{"formula": "Hg3Se2F2", "sg": "I213", "case": "(211) surface", "xc": "r2SCAN+rVV10", "remark": "may be polar", "specific surface energy [J/m2]": 0.52}
{"formula": "FeLa3O6", "sg": "No. 36", "xc": "r2SCAN+U", "largest atomic magnetic moment [μB]": 3.74, "spontaneous magnetization [T]": 0.37, "energetic preference for ferromagnetism over the lowest-lying alternative ordering [meV per magnetic atom]": 1}
{"formula": "MoY2O6", "sg": "No. 136", "xc": "HSE", "calculated direct gap Eg^dir [eV]": 3.27}
{"formula": "anhydrous calcium sulfate", "sg": "No. 62", "xc": "r²SCAN", "G [GPa]": 26, "Young's modulus [GPa]": 64, "measured": "CaSO4 (anhydrite, Cmcm): shear modulus = 33.6 GPa (isotropic polycrystal average), Young's modulus = 79 GPa"}
{"formula": "Sr5Cr3F19", "sg": "P1", "xc": "r²SCAN", "compression modulus [GPa]": 55}
{"formula": "Li2InAlSe4", "sg": "I-4", "xc": "HSE", "calculated direct gap Eg^dir [eV]": 3.19, "calculated SOC-corrected band gap [eV]": 3.07}
{"formula": "Hf5AgSn3", "sg": "P63/mcm", "case": "(10-11) surface", "xc": "GGA-PBEsol", "remark": "perhaps lowered by a distortion", "specific surface energy [J/m2]": 1.65}
{"formula": "SnTl2S3", "sg": "No. 63", "xc": "r²SCAN", "calculated VBM–CBM gap [eV]": 1.20, "measured": "SnTl2S3 (monoclinic, C2/m): band gap = 1.44 eV"}
{"formula": "proustite silver orthothioarsenite", "case": "(11-20) surface plane", "xc": "r²SCAN", "remark": "perhaps lowered by a distortion", "specific surface energy [J/m2]": 0.33}
{"formula": "NiZr2N2", "sg": "I4/mmm", "xc": "r²SCAN", "formation enthalpy [eV atom⁻¹]": -1.56}
{"formula": "L12 Ni3Co", "case": "double counting: fixed, bands: r2scan, kelvin: 600", "xc": "r2SCAN+DMFT at 600 K with a fixed double counting, paramagnetic", "DMFT spectral gap in the paramagnetic state [eV]": 0.0, "largest long-lived local moment of the paramagnet along a single axis from dynamical mean-field theory [μB]": 0.97}
{"formula": "high-barium disilicate", "xc": "r²SCAN", "volume [A^3/atom]": 15.3, "measured": "volume = 15.19 Å³/atom (diffraction)"}
{"formula": "SrSHI", "sg": "No. 11", "xc": "r2SCAN+rVV10", "compression modulus [GPa]": 26}
{"formula": "Cu2CoSiO5", "sg": "C2/c", "xc": "r2SCAN+U", "net magnetic moment μ [μ_B/atom]": 0.00}
{"formula": "cubic trivanadium silicide", "xc": "r²SCAN", "G [GPa]": 87, "Young's modulus [GPa]": 228, "measured": "Young's modulus = 213 GPa (ultrasonic)"}
{"formula": "V3Si2O8", "sg": "No. 64", "xc": "r²SCAN", "largest atomic magnetic moment [μB]": 1.77, "spontaneous magnetization [T]": 0.00, "energetic preference for ferromagnetism over the lowest-lying alternative ordering [meV per magnetic atom]": -118}
{"formula": "Ga2SbP", "sg": "P-4m2", "xc": "r2SCAN+rVV10", "formation enthalpy [eV atom⁻¹]": -0.28}
{"formula": "WNa3KO5", "sg": "No. 12", "xc": "r2SCANh", "volume [A^3/atom]": 14.5, "measured": "volume = 15.13 Å³/atom (diffraction)"}
{"formula": "rubidium calcium trifluoride", "sg": "No. 221", "xc": "r²SCAN", "formation enthalpy [eV atom⁻¹]": -3.72}
{"formula": "wadeite (ZrK2Si3O9)", "xc": "r2SCAN+rVV10", "G [GPa]": 41, "Young's modulus [GPa]": 104}
{"formula": "Zr2Ca3O7", "sg": "No. 63", "xc": "G0W0 with spin-orbit coupling", "calculated VBM–CBM gap [eV]": 5.76}
{"formula": "NaCl", "sg": "P63/mmc", "case": "(0001) surface", "xc": "r²SCAN", "ionisation energy [eV]": 7.12, "measured": "NaCl (Fm-3m): ionisation energy = 8.54 eV (photoelectric threshold)"}
{"formula": "Ca2Ba2P2O", "sg": "No. 139", "xc": "r2SCAN+rVV10", "formation enthalpy [eV atom⁻¹]": -1.94}
{"formula": "OsMoTa2", "sg": "No. 216", "xc": "r²SCAN", "formation enthalpy [eV atom⁻¹]": -0.14}